First-principles data

Cl1 Co1 H1 O1 in P6$_3$mc, hexagonal, parallel spins | AM05 | magnetic moment per atom 0.8 μ_B/atom
RuNi$_5$ intermetallic in Amm2, orthorhombic, (010) biaxial strain, ε = +2.4% | DFT-r2SCAN | magnetic moment per atom 0.8 μ_B/atom
Cs$_2$LiRhF$_6$ (cesium lithium rhodium fluoride) in P-3m1, trigonal | AM05 (remark: doubtful: it includes the strain energy of another functional's geometry) | E$_f$ -2.3 eV per atom
Pd$_2$BiTe (palladium bismuth telluride) in P-6m2, hexagonal | rVV10 | near-Fermi-level density of states (DOS, window half-width ≈ 0.2 eV) 0.546 states/eV per atom | Fermi velocity averaged over the Fermi surface 5.550 10⁵ m/s
AgIn5 in I4/mcm | SevenNet-l3i5 (machine-learned potential) (remark: without LO-TO splitting) | highest Γ-point phonon frequency 104 cm^-1
Ge1 Pd2 Si1 in P2$_1$, monoclinic | vdW-DF3-opt1 (remark: doubtful: it relaxed to a cell whose proportions differ from the given one's by over 8%) | volume 15 Å^3/atom
MgAgCl$_3$ (magnesium silver chloride) in P2$_1$/m, monoclinic | PET-OMAD-S (machine-learned potential) | K$_0$ 14 GPa
LaCoAl$_2$ intermetallic in Cmcm, orthorhombic | DFT-PBE | E$_f$ -0.4 eV per atom
zinc-blende ZnS in F-43m, cubic | TPSS (remark: doubtful: it includes the strain energy of another functional's geometry) | energy relative to the P63mc phase 0.15 meV atom⁻¹
CsK$_5$P$_2$ (cesium potassium phosphide) in P3m1, trigonal | DFT-PBEsol | G$_{Hill}$ 5.76 GPa | polycrystalline Young's modulus (Hill) 15.29 GPa | C11 23.31 GPa | C12 14.49 GPa | C13 6.77 GPa
Mo$_5$Ru$_3$Ni$_2$ intermetallic in Cm, monoclinic, under an applied pressure of 7.5 GPa | DFT-HSE06 | computed E$_{gap}$ 0.0 eV
ZnSiP2 in Aem2 | PET-OMat-S (machine-learned potential) | E$_f$ -0.3 eV per atom; vs measured: ZnSiP2 (I-42d): formation enthalpy = -0.321 eV/atom
UCr$_4$C$_4$ (uranium chromium carbide) in I4/m, tetragonal | DFT-PBEsol | a-axis lattice constant 7.864 Å | c-axis length 2.971 Å | calculated density 8.931 g cm⁻³ | mean nearest-neighbour distance 1.982 Å; vs measured: a = 7.936, c = 3.075 Å (X-ray diffraction)
C$_6$H$_6$ClN in P2$_1$/m, monoclinic | rVV10 | E$_f$ -0.1 eV per atom
Pb$_3$SnTe$_4$ (lead tin telluride) in C2/m, monoclinic | M06-SX | computed E$_g$ (direct) 1.001 eV
In3Se2S in P3m1, at 3 GPa | rev-vdW-DF2 | G$_{Hill}$ 20.28 GPa | polycrystalline Young's modulus (Hill) 53.15 GPa | C11 79.95 GPa | C12 33.95 GPa | C13 30.55 GPa
Cr2NbWN4 in P3m1, +1.6% biaxial strain in the (0001) plane | DFT-PBEsol | volume 11 Å^3/atom
SrCu$_2$CdSb$_2$ (strontium copper cadmium antimonide) in P-3m1, trigonal | DFT (LDA) | E$_f$ -0.3 eV per atom
Mg4Zn4S7Se in P3m1, -1.5% biaxial strain in the (10-10) plane | DFT-r2SCAN | ΔE vs. the undeformed cell 3.471 meV atom⁻¹ | average in-plane stress (σ$_{xx}$ + σ$_{yy}$)/2 (tensile > 0) -1.727 GPa
CoSi$_2$ (cobalt silicide) in C2/m, monoclinic, fixed CoGe$_2$ cell | PET-OMat-S (machine-learned potential) | G$_{Hill}$ 49.50 GPa | polycrystalline Young's modulus (Hill) 120.8 GPa | isotropic Poisson ratio (VRH) 0.220 | longitudinal acoustic velocity (polycrystalline average) 5.652 km s⁻¹ | transverse wave speed c$_T$ in a polycrystalline solid 3.386 km s⁻¹ | Debye temperature from elastic constants 454.7 K; vs measured: unstrained CoSi2 (Fm-3m): Young's modulus = 160 GPa, Debye temperature = 520 K (calorimetric, low-temperature specific heat)
V$_5$CuCo$_4$ intermetallic in P4/mmm, tetragonal | LDA (VWN) | near-Fermi-level density of states (DOS, window half-width ≈ 0.2 eV) 1.142 states/eV per atom
Li1 O6 Os1 Sb2 in R3, rhombohedral | SevenNet-0 (machine-learned potential) | C11 101.0 GPa | C12 60.37 GPa | C13 21.56 GPa | C33 53.05 GPa | C44 7.34 GPa
MnPd$_5$Si (manganese palladium silicide) in P4/mmm, tetragonal, (001) biaxial strain, ε = +1.2% | DFT-PBEsol | magnetic moment per atom 0.6 μ_B/atom
Mg$_4$PdCu$_3$ intermetallic in P4/mmm, tetragonal | DFT-PBEsol (remark: without LO-TO splitting) | highest Γ-point phonon frequency 299 cm^-1